| Formula | Symmetry | System | experiment | Functional | Remark | Result |
|---|---|---|---|---|---|---|
| MgLuCu₃Ag | #160 | in the MgScCu₃Ag lattice | - | DFT-HSE06 | - | theoretical band gap 0.00 eV |
| WN | #189 | in the TaN lattice | - | DFT-r2SCAN | - | resistivity times mean free path, ρλ (along c) 6.696 10⁻¹⁶ Ω m² |
| BaCuInSn | #160 | - | - | DFT-PBEsol | without LO-TO splitting | highest zone-center phonon 167 cm⁻¹ |
| V₂PtS₄Se₂ | #156 | - | - | DFT (LDA) | - | theoretical band gap 0.00 eV |
| HgCd₃STe₃ | #156 | - | - | DFT-HSE06 | - | theoretical smallest direct gap 0.640 eV; hole mass (harmonic mean over directions) 0.188 m_e |
| CsAlSe₃ | #9 | - | - | AM05 | - | formation energy -0.99 eV per atom |
| YScS₄ | #2 | - | - | PET-OMat-S (machine-learned potential) | - | energy of mixing from YS2 and ScS2 in the C2/m structure 11.30 meV/atom |
| Y₃HfAl₈ | #156 | - | - | r²SCAN+SOC | - | volume 19.4 Å³ per atom |
| YScAl2N4 | C2/m | - | - | DFT-HSE06 | - | theoretical band gap 1.91 eV |
| AuAg₄In₃ | #187 | - | - | r²SCAN+SOC | - | theoretical band gap 0.00 eV |
| TiNbCAs | #187 | - | - | PET-OMat-S (machine-learned potential) | - | bulk modulus 181 GPa |
| MoAs₂ | #194 | - | MoAs2 (C2): volume 16.77 Å³/atom (diffraction) | DFT-PBEsol | - | volume 18.6 Å³ per atom |
| Cd3ZnS3Te | Pm | - | - | DFT (LDA) | - | theoretical band gap 0.53 eV |
| CaSc₂Rh₃ | #123 | in the CaSc₂Pt₃ lattice | - | optB88-vdW | - | density of states within about 0.2 eV of the Fermi level 0.419 states/eV per atom |
| LuF₃ | #221 | starting from the Pm-3m structure | LuF3 (Pnma): static permittivity 9.093 (along a, 295 K, polarized infrared reflectance) | DFT-PBEsol | - | static dielectric constant 6.5 |
| Mg3CdS4 | P-43m | - | - | DFT-HSE06 | - | theoretical band gap 3.78 eV |